Q: What does r2SCAN give for Cs$_{2}$SrSn$_{2}$SeS$_{3}$ (Cm)?
A: The average volume per atom is 33 Å^3/atom.

Q: What does HSE12 give for Li$_{4}$Be$_{4}$AsP$_{3}$ (Imm2)?
A: The polycrystalline transverse sound velocity is 4.428 km/s and the elastic-constant Debye temperature T$_{D}$ is 599.6 K.

Task: estimate the r²SCAN+SOC result for WVC$_{2}$ (P$\bar{6}$).
Answer: electronic DOS in a window of about ±0.4 eV centered on the Fermi energy 0.355 states/eV per atom

Q: What does LDA (VWN) give for TiAgAl2 (P-6m2)?
A: The electronic DOS in a window of about ±0.2 eV centered on the Fermi energy is 0.469 states/eV per atom and the ⟨v$_{F}$⟩ is 3.891 10⁵ m/s.

Task: estimate the PET-OMAD-S (machine-learned potential) result for Cd$_{5}$ZnS$_{2}$Te$_{4}$ (P3m1) (remark: without LO-TO splitting).
Answer: highest phonon wavenumber at q = 0 (without LO–TO splitting) 296 cm⁻¹

Q: What does PBEsol give for VC (vanadium(IV) carbide) (Cmcm) (lattice fixed to that of VB)?
A: The electronic DOS in a window of about ±0.2 eV centered on the Fermi energy is 0.760 states/eV per atom, the ⟨v$_{F}$⟩ is 3.721 10⁵ m/s, the unscreened plasma energy averaged over polarisation directions is 6.301 eV and the (ρλ)_avg over directions is 5.631 10⁻¹⁶ Ω m².

Q: What does PBEsol give for V$_{3}$CrRu$_{4}$ (Im$\bar{3}$m)?
A: The formation energy from the elements is -0.1 eV/atom.

Task: estimate the MACE-MPA-0 (machine-learned potential) result for IrIn6 (P4/mmm) (at 1 GPa).
Answer: lowest Γ-point phonon frequency excluding acoustic modes (imaginary reported as negative) 30.34 cm⁻¹

Q: What does LDA give for In$_{3}$Al$_{3}$Sb$_{5}$As (P3m1) (remark: doubtful: it includes the strain energy of another functional's geometry)?
A: The formation energy from the elements is -0.1 eV/atom.

Task: estimate the HISS result for CoFBr (P2$_{1}$/m) (lattice fixed to that of CoFCl).
Answer: theoretical electronic band gap 4.1 eV

Task: estimate the MACE-MPA-0 (machine-learned potential) result for HfTa$_{3}$Pt$_{8}$ (Immm) (remark: doubtful: the cell and its end members may not have kept one structure).
Answer: ΔH$_{mix}$ relative to HfPt$_{2}$ (I4/mmm) and TaPt$_{2}$ (I4/mmm) -2.738 meV per atom

Q: What does MACE-MPA-0 (machine-learned potential) give for Rb2LiSbCl6 (Fm-3m)?
A: The formation energy from the elements is -1.6 eV/atom.

Task: estimate the PBEsol result for TiSi$_{4}$C$_{5}$ (I$\bar{4}$).
Answer: bulk elastic modulus 208 GPa

Q: What does HISS give for Nb$_{3}$Ru (Fm$\bar{3}$m) (remark: doubtful: it includes the strain energy of another functional's geometry)?
A: The total energy with respect to the P4/mmm structure is 46.19 meV per atom.

Task: estimate the HSE06 result for Fr2Cs3NaH6 (Cm).
Answer: lowest Γ-point phonon frequency excluding acoustic modes (imaginary reported as negative) -123.4 cm⁻¹

Task: estimate the DD-r²SCANH result for CsKAgSb (P2$_{1}$/m) (biaxially strained by -1.2% in the (001) plane).
Answer: theoretical minimum vertical band gap 2.100 eV

Task: estimate the PBEsol on HSE06 bands + SOC result for TaPtGa (F$\bar{4}$3m) (uniaxially strained by +2% along [110]).
Answer: isotropically averaged hole mobility (T = 300 K) 277.6 cm2/V·s, longitudinal hole mobility μ$_{h}$ (along the stress, T = 300 K) 395.6 cm2/V·s and mean hole mobility transverse to the applied stress at 300 K 218.6 cm2/V·s

Q: What does PBEsol give for Cd2ZnSeSTe (C2)?
A: The polycrystalline longitudinal sound velocity is 3.800 km/s, the polycrystalline transverse sound velocity is 1.847 km/s and the elastic-constant Debye temperature T$_{D}$ is 206.5 K.

Q: What does rSCAN give for MgAgPdZn (F$\bar{4}$3m)?
A: The electronic DOS in a window of about ±0.2 eV centered on the Fermi energy is 0.310 states/eV per atom and the ⟨v$_{F}$⟩ is 11.54 10⁵ m/s.

Q: What does r²SCAN+D3(BJ) give for AlScGe$_{2}$O$_{7}$ (C2)?
A: The mean high-frequency relative permittivity is 3.476 and the long-wavelength index of refraction (isotropic average) is 1.864.

Task: estimate the LDA result for NaH (R3m).
Answer: average volume per atom 13 Å^3/atom
Experiment gives NaH (Fm-3m) a volume of 14.53 Å³/atom (diffraction).

Task: estimate the PET-OMat-S (machine-learned potential) result for ZrTiCo$_{6}$Al$_{4}$ (I4/mmm).
Answer: polycrystalline transverse sound velocity 2.469 km/s and elastic-constant Debye temperature T$_{D}$ 355.0 K

Task: estimate the PBEsol result for NaCa$_{2}$AlS$_{4}$ (I$\bar{4}$2m).
Answer: formation energy from the elements -1.6 eV/atom

Q: What does r2SCAN give for Mg$_{2}$Zn$_{5}$S$_{7}$ (R3m)?
A: The lowest Γ-point phonon frequency excluding acoustic modes (imaginary reported as negative) is 34.70 cm⁻¹, the lattice thermal conductivity at 300 K, averaged over x, y and z is 16.26 W/mK, the lattice thermal conductivity κ$_{⊥}$ (normal to c) at 300 K is 18.86 W/mK, the κ$_{L}$,c(300 K) is 11.06 W/mK and the average lattice thermal conductivity of the isotopically pure crystal at 300 K is 17.05 W/mK.